C2N2SeS2 (Pnma): theory against experiment

Volume
- calculated, MACE-MPA-0+D3(BJ) (machine-learned potential): 19.87 Å³/atom
- calculated, HSE06+D3(BJ): 19.15 Å³/atom
- calculated, r2SCAN+rVV10: 18.95 Å³/atom
- calculated, r2SCAN+D4: 19.4 Å³/atom
- calculated, r2SCAN+D3(BJ): 19.2 Å³/atom
- calculated, r2SCAN+D3(BJ)-ATM: 19.4 Å³/atom
- calculated, rVV10: 19.14 Å³/atom
- calculated, PET-OMat-S+D3(BJ) (machine-learned potential): 19.05 Å³/atom
- experiment: 20.37 Å³/atom (diffraction)
- experiment: 20.39 Å³/atom (diffraction)